Simulation summary

Within HSE, ordered CdSn0.5Si0.5P2 in I-4, #82 is found to have a computed direct band gap of 1.98 eV, a bandgap calculated with spin–orbit coupling (SOC) of 1.97 eV, a D_calc of 4.41 g/cm3 and an energy above the convex hull of competing phases of 4 meV/atom.
manganese orthosilicate (Mn2SiO4) in R-3, #148 was studied in HSE, where its computed direct band gap equals 4.02 eV.
Within HSE, cubic cadmium fluoride is found to have a computed direct band gap of 5.73 eV. Experiment gives it a smallest direct gap of 8.7 eV.
zirconium tungstate (ZrW2O8) in C2/m, #12 was studied in HSE, where its computed direct band gap equals 4.89 eV and its bandgap calculated with spin–orbit coupling (SOC) equals 4.76 eV. Measurements on ZrW2O8 (P213) find a band gap of 4.0 eV and an optical gap of 4.0 eV (at an unstated temperature).
Within HSE, Sr3BiN in Pm-3m is found to have a computed direct band gap of 0.92 eV and a bandgap calculated with spin–orbit coupling (SOC) of 0.58 eV. Experimentally, it has an optical gap of 0.89 eV (at an unstated temperature, by diffuse reflectance, on a powder) and a band gap of 0.89 eV (powder, diffuse reflectance).
Within HSE, Bi2O2Se in I4/mmm is found to have a computed direct band gap of 2.19 eV.
Au2SbS2 in C2/m, #12 was studied in HSE, where its computed direct band gap equals 1.78 eV.
TeO3 in R-3c was studied in HSE, where its computed direct band gap equals 3.11 eV.
CsTlTe5 in Cmcm was studied in HSE, where its computed direct band gap equals 0.70 eV.
Within HSE, silver dichromate (Ag2Cr2O7) in P-1, #2 is found to have a computed direct band gap of 2.50 eV and a bandgap calculated with spin–orbit coupling (SOC) of 2.42 eV.
ordered Mg0.5Zn0.5S in I-42d, #122 was studied in HSE, where its computed direct band gap equals 3.88 eV, its D_calc equals 2.99 g/cm3 and its energy above the convex hull of competing phases equals 19 meV/atom.
Within HSE, LiGaSi2O6 in C2/c, #15 is found to have a computed direct band gap of 6.75 eV and a bandgap calculated with spin–orbit coupling (SOC) of 6.59 eV.